{"compound": "trigonal Cd3SSeTe", "space_group": "P3m1, trigonal", "system": "Te_{Se}^{0} (site 2 of 2), supercell of 36 atoms", "method": "RPBE+D3", "theoretical energy separation between the highest filled and lowest empty states [eV]": 0.140}
{"compound": "BN", "space_group": "Fmm2", "system": "sheet, 1 layer", "method": "TPSS", "remark": "doubtful: it includes the strain energy of another functional's geometry", "formation energy from the elements [eV atom⁻¹]": -1.3}
{"compound": "Cs2GeCl6", "space_group": "Fm-3m", "system": "(111) surface, 11.4 Å film", "method": "HSE06@PBE", "IP [eV]": 7.5}
{"compound": "SnGe2", "space_group": "P-6m2", "system": "neutral Ge interstitial, 36-atom cell", "method": "PBE", "remark": "doubtful", "total spin magnetic moment of the cell [μ_B]": 0.371, "largest on-site spin moment [μ_B]": 0.027}
{"compound": "cubic TiSi3C4", "space_group": "P-43m, cubic", "method": "LDA", "remark": "doubtful: it includes the strain energy of another functional's geometry", "formation energy from the elements [eV atom⁻¹]": -0.1}
{"compound": "monoclinic GaB5As6", "space_group": "Cm, monoclinic", "system": "Ge_{As} (site 5 of 6), 1 out of 18", "method": "MACE-MPA-0 (machine-learned potential)", "substitution energy E_sub [eV]": 0.8}
{"compound": "(11-20) wurtzite ZnTe surface", "space_group": "P6_3mc, hexagonal", "system": "d_slab = 4.3 Å", "method": "PBEsol", "theoretical E_g^dir [eV]": 2.748, "experiment": "ZnTe (P63mc): optical gap = 3.13 eV (nanostructure, 1.5 nm, (11-20) face, UV-Vis absorption)"}
{"compound": "(001) epsilon-FeSi surface", "system": "d_slab = 6.6 Å", "method": "PBE", "remark": "doubtful", "WF [eV]": 4.6}